Simulation summary

Formula  Symmetry  experiment  Functional  Volume [A^3/atom]
cubic RbAu intermetallic  No. 225  RbAu (Pm-3m): volume 34.41 Å³/atom (293 K, diffraction)  r2SCAN meta-GGA  42
hexagonal hafnium indium carbide Hf2In3C  No. 194  -  r2SCAN meta-GGA  20
rhombohedral nickel molybdenum fluoride NiMoF6  No. 148  -  DFT (PBE)  14
orthorhombic CrO2F2  No. 43  CrO2F2 (P21/c): volume 12.49 Å³/atom (153 K, diffraction)  r²SCAN+rVV10  16
monoclinic Li5SbO5  No. 12  volume 9.64 Å³/atom (diffraction)  r²SCANh  10
γ-PbCsI3  -  volume 44.51 Å³/atom (295 K, diffraction)  r²SCAN+rVV10  47
cubic nickel lead sulfide Ni3Pb2S2  No. 199  Ni3Pb2S2 (R-3m): volume 17.51 Å³/atom (diffraction)  DFT (PBE)  19
orthorhombic lithium calcium copper nitride Li3CaCuN2  No. 74  -  HSE06 hybrid DFT  13
tetragonal RbBF4  No. 137  RbBF4 (Pnma): volume 15.61 Å³/atom (diffraction)  r2SCAN meta-GGA  16
triclinic Cm3NCl6  No. 2  -  r²SCAN+rVV10  25
rhombohedral Cu4Zn3 intermetallic  No. 166  -  r2SCAN meta-GGA  12
tetragonal manganese vanadium selenide MnVSe2  No. 123  -  r2SCAN meta-GGA  19
tetragonal KGe2I5  No. 140  -  r²SCAN+rVV10  36
ZnBe3ReN5  P21  -  r²SCAN+rVV10  10
tetragonal strontium scandium tantalum oxide Sr2ScTaO6  No. 87  -  DFT (PBE)  13
orthorhombic NaMgBi intermetallic  No. 36  -  r2SCAN meta-GGA  28